Computed values

In experiments on TiN (Fm-3m), the volume is 9.51 Å³/atom (diffraction).
Task: estimate the DFT (PBEsol) result for osbornite (TiN).
Answer: atomic volume 9.3 Å3/atom

Task: estimate the DFT (PBE) result for beta-FeB (space group Pnma) (no spin).
Answer: N(E) within ~0.2 eV of EF 1.292 states/eV per atom and relative energy vs. the run started from ferromagnetic order 118.3 meV per Fe atom

Q: What does DFT (PBEsol) give for a 2D sheet of WSSe (+0.8% biaxial strain in its plane)?
A: The energy relative to the unstrained structure is 1.844 meV per atom and the avg. in-plane σ2D (tension > 0) is 1.308 N/m.

Q: What does DFT-LDA give for In2Ga3P3As2 (space group Cm) (-2.25% biaxial strain in the (100) plane)?
A: The theoretical min. direct gap is 0.383 eV.

Task: estimate the DFT (PBE) result for MnFeNi (space group I4mm).
Answer: atomic volume 11.2 Å3/atom

As measured, unstrained SrTiGeO5 (P21/c) has a volume of 12.75 Å³/atom (diffraction).
Task: estimate the MACE-MPA-0+D3(BJ) (machine-learned potential) result for SrTiGeO5 (space group P2_1/c) (-2.4% biaxial strain in the (001) plane).
Answer: atomic volume 12.5 Å3/atom

Task: estimate the DFT (PBEsol) result for YCd (space group Pm-3m) (remark: without LO-TO splitting).
Answer: maximum zone-center phonon frequency (no LO-TO splitting) 130 1/cm

Q: What does DFT (r2SCAN) give for palmierite-type Ba3Nb2O8 (space group R-3m) (+1.5% uniaxial strain along [1-100])?
A: The theoretical min. direct gap is 5.360 eV.

Q: What does PW91 give for CaMgTa2N4 (space group I-4m2)?
A: The N(E) within ~0.2 eV of EF is 0.283 states/eV per atom.

Q: What does DFT (PBEsol) give for Ir2Co5Ni (space group C2/m) (+0.8% uniaxial strain along [100])?
A: The atomic volume is 11.5 Å3/atom.

Task: estimate the DFT (PBE) result for ZrSi2O6 (space group C222) (+4.5% biaxial strain in the (001) plane).
Answer: electron band mass 0.76 m₀

Q: What does HSE06@PBE give for a sheet of ZrHfS2Se2?
A: The ionization potential is 6.36 eV.